Computed values

compound & symmetry & case & theory & remark & result & experimental value \\
\hline
rhombohedral Cr2S3 & R-3 & - & r2SCAN & - & lowest q = 0 optical phonon frequency ν$_{opt}$ (minus sign if imaginary) 160.2 cm^-1 & - \\
CrB & #63 & +1% axial strain in the [010] direction & PET-OMat-S (machine-learned potential) & without LO-TO splitting & ω$_{max}$(Γ) 823 cm^-1 & - \\
Au2WS4 & P-42m & +3% uniaxial strain along [110], other dimensions held & PBE0@PBE & - & computed direct band gap 2.436 eV & - \\
cubic CaHfO$_3$ & - & P = 3 GPa & r2SCAN & - & electron effective mass 0.51 m_0 & - \\
Sc$_3$GaC & #221 & - & SCAN & - & computed band gap E$_g$ 0.00 eV & - \\
CdCoO$_2$ & #115 & -0.5% axial strain in the [110] direction & PBEsol & - & mean transverse strain ε$_{trans}$ 0.238 % & - \\
ScBN2 & Pna21 & - & PBE & - & cell volume per atom 9.3 Å^3/atom & - \\
double perovskite LiLa$_2$RuO$_6$ & - & biaxially strained by -1.5% in the (100) plane & PET-OMat-S (machine-learned potential) & not the ground state & cell volume per atom 12.4 Å^3/atom & unstrained LiLa2RuO6 (P21/c): volume = 12.20 Å³/atom (diffraction) \\
PtAuNi$_2$Si$_2$ & #156 & - & rSCAN & - & DOS near E$_F$ (about ±0.2 eV) 0.368 states/eV per atom & - \\
WS$_2$ & - & freestanding sheet & PBEsol & - & avg. NN distance r$_{NN}$ 2.415 Å; thickness t measured between outermost atomic centres 3.191 Å; lattice parameter a 3.140 Å; average distance from the W site to its 6 nearest neighbors 2.415 Å & - \\
Al$_2$AsSb & #115 & -3% axial strain in the [100] direction & GW (G₀W₀@PBEsol) & - & computed band gap E$_g$ 1.08 eV & - \\
NaSbSe$_2$ & #166 & - & HSE06@PBE & - & computed band gap E$_g$ 1.16 eV & NaSbSe2 (Fm-3m): band gap = 1.3 eV (298 K, approximate) \\
ilmenite NaSbO3 & R-3 & - & rVV10 & - & computed band gap E$_g$ 2.72 eV & band gap = 3.6 eV (ilmenite) \\
InGaSb$_2$ & #156 & biaxially strained by +2% in the (0001) plane & PBE & - & lowest q = 0 optical phonon frequency ν$_{opt}$ (minus sign if imaginary) 34.19 cm^-1 & - \\
Pt2Bi & P4/nmm & -1% biaxial strain in the (100) plane & PBE & - & cell volume per atom 20.0 Å^3/atom & - \\
Mg$_4$PbP$_2$Bi$_2$ & #123 & - & r2SCAN+D3(BJ) & - & DOS near E$_F$ (about ±0.2 eV) 0.560 states/eV per atom & - \\